DFT results

Calculations on trigonal TiSiC2 (space group P3m1) with DFT-PBEsol (remark: without LO-TO splitting) yield a top zone-centre optical mode of 820 1/cm.
Calculations on orthorhombic AuCd4 (space group Ccce) with PET-MAD-S 1.6 (machine-learned potential) (remark: without LO-TO splitting) yield a top zone-centre optical mode of 149 1/cm.
Calculations on orthorhombic GeSi5 (space group Imm2) (at 4 gigapascals) with DFT-PBEsol (remark: without LO-TO splitting) yield a top zone-centre optical mode of 522 1/cm.
Calculations on hexagonal CoCuIn (space group P63/mmc) with MACE-MPA-0 (machine-learned potential) (remark: without LO-TO splitting) yield a top zone-centre optical mode of 218 1/cm.
When AlN (F-43m) is measured, the highest zone-centre phonon is 646 cm⁻¹ (film, infrared spectroscopic ellipsometry). With MEAM (force field), we obtain for wurtzite aluminum nitride (space group P63mc) (uniaxial strain ε = +1.6% along [0001]) (remark: without LO-TO splitting) a top zone-centre optical mode of 797 1/cm.
In the lab, unstrained La2O3 (P-3m1) shows a highest zone-centre phonon of 408 cm⁻¹ (single crystal, Raman spectroscopy). With MACE-MPA-0 (machine-learned potential), we obtain for hexagonal lanthanum oxide (uniaxially strained by +1.5% along [1-100], zero transverse strain) (remark: without LO-TO splitting) a top zone-centre optical mode of 403 1/cm.
With DFT-PBE, we obtain for orthorhombic Al3BN4 (space group Cmc21) (remark: without LO-TO splitting) a top zone-centre optical mode of 842 1/cm.
In experiments on unstrained MoS2 (P63/mmc), the highest zone-centre phonon is 470 cm⁻¹ (300 K, infrared reflectivity). With MACE-MPA-0+D3(BJ) (machine-learned potential), we obtain for 3R-molybdenum disulfide (space group R3m) (+2.25% (0001) biaxial strain, out-of-plane dimension fixed) (remark: without LO-TO splitting) a top zone-centre optical mode of 463 1/cm.
Calculations on orthorhombic ordered PbS0.75Se0.25 (space group Cmmm) (ε_biax = -3% in the (001) plane) with DFT-PBE (remark: without LO-TO splitting) yield a top zone-centre optical mode of 227 1/cm.
Calculations on trigonal LaLuO3 (lanthanum lutetium oxide) (space group P-3m1) with MACE-MPA-0 (machine-learned potential) (remark: without LO-TO splitting) yield a top zone-centre optical mode of 538 1/cm.
With PET-OMat-S+D3(BJ) (machine-learned potential), we obtain for rhombohedral BiSbSeTe2 (space group R3m) (remark: without LO-TO splitting) a top zone-centre optical mode of 171 1/cm.
When unstrained CdSe (P63mc) is measured, the zone-centre TO phonon is 171 cm⁻¹. With PET-OMat-S (machine-learned potential), we obtain for CdSe (space group Fm-3m) (+1.2% uniaxial strain along [111]) (remark: without LO-TO splitting) a top zone-centre optical mode of 78 1/cm.
Calculations on cubic double perovskite La2CoFeO6 with PET-OMat-S (machine-learned potential) (remark: without LO-TO splitting) yield a top zone-centre optical mode of 700 1/cm.
With DFT-r2SCAN, we obtain for MgCdTe2 (space group P3m1) (remark: without LO-TO splitting) a top zone-centre optical mode of 246 1/cm.
With DFT-PBEsol, we obtain for hexagonal InGaO3 (space group P63/mmc) (+1% biaxial strain in the (0001) plane) (remark: without LO-TO splitting) a top zone-centre optical mode of 651 1/cm.
Calculations on orthorhombic Mn2CoNi5 (space group Pmmm) with PET-OMat-S (machine-learned potential) (remark: without LO-TO splitting) yield a top zone-centre optical mode of 286 1/cm.
Calculations on NaCa2Nb3O10 (space group P4/mmm) with DFT-r2SCAN (remark: without LO-TO splitting) yield a top zone-centre optical mode of 938 1/cm.
Calculations on rock-salt titanium nitride (+3% (001) biaxial strain, out-of-plane dimension fixed) with MEAM (force field) (remark: without LO-TO splitting) yield a top zone-centre optical mode of 564 1/cm.
Calculations on trigonal GeSi5C6 (space group P31m) with GFN1-xTB (tight binding) (remark: without LO-TO splitting) yield a top zone-centre optical mode of 733 1/cm.
With PET-OMat-S (machine-learned potential), we obtain for rhombohedral Na3Fe3PdO8 (space group R-3m) (remark: not the ground state; without LO-TO splitting) a top zone-centre optical mode of 527 1/cm.
With DFT-PBE, we obtain for RbCd2AsSe (space group I-4m2) (remark: without LO-TO splitting) a top zone-centre optical mode of 185 1/cm.
With PET-MAD-S 1.6 (machine-learned potential), we obtain for B2 cobalt aluminide (ε_biax = +0.5% in the (110) plane) (remark: without LO-TO splitting) a top zone-centre optical mode of 354 1/cm.
With MACE-MPA-0+D3(BJ) (machine-learned potential), we obtain for cinnabar-type mercuric oxide (ε_biax = -0.75% in the (0001) plane) (remark: without LO-TO splitting) a top zone-centre optical mode of 552 1/cm.
Calculations on tetragonal SmB5P (space group P4mm) with SevenNet-0 (machine-learned potential) (remark: without LO-TO splitting) yield a top zone-centre optical mode of 1272 1/cm.
With DFT-PBEsol, we obtain for monoclinic Ba2LaNbO6 (space group C2/m) (remark: without LO-TO splitting) a top zone-centre optical mode of 752 1/cm.
Calculations on trigonal Te2SeO9 (space group P-3m1) with PET-OMat-S (machine-learned potential) (remark: without LO-TO splitting) yield a top zone-centre optical mode of 865 1/cm.
With DFT-PBEsol, we obtain for cubic Na3AgO (space group Pm-3m) (ε_biax = -0.8% in the (001) plane) (remark: without LO-TO splitting) a top zone-centre optical mode of 362 1/cm.
Calculations on Bi2InGaO6 (space group P-6m2) with SevenNet-0+D3(BJ) (machine-learned potential) (remark: without LO-TO splitting) yield a top zone-centre optical mode of 609 1/cm.
With Stillinger-Weber (force field), we obtain for a sheet of WSTe (-0.5% biaxial strain in its plane) (remark: without LO-TO splitting) a top zone-centre optical mode of 484 1/cm.
Calculations on tetragonal ordered Nb0.5Ta0.5Si (space group P4/mmm) with PET-OMat-S (machine-learned potential) (remark: without LO-TO splitting) yield a top zone-centre optical mode of 359 1/cm.
Calculations on AlGaO3 (space group R3c) (+3.6% biaxial strain in the (0001) plane, other dimensions held) with DFT-r2SCAN (remark: without LO-TO splitting) yield a top zone-centre optical mode of 659 1/cm.
Calculations on trigonal ScGe2SbS5 (space group P3m1) with DFT (LDA) (remark: without LO-TO splitting) yield a top zone-centre optical mode of 336 1/cm.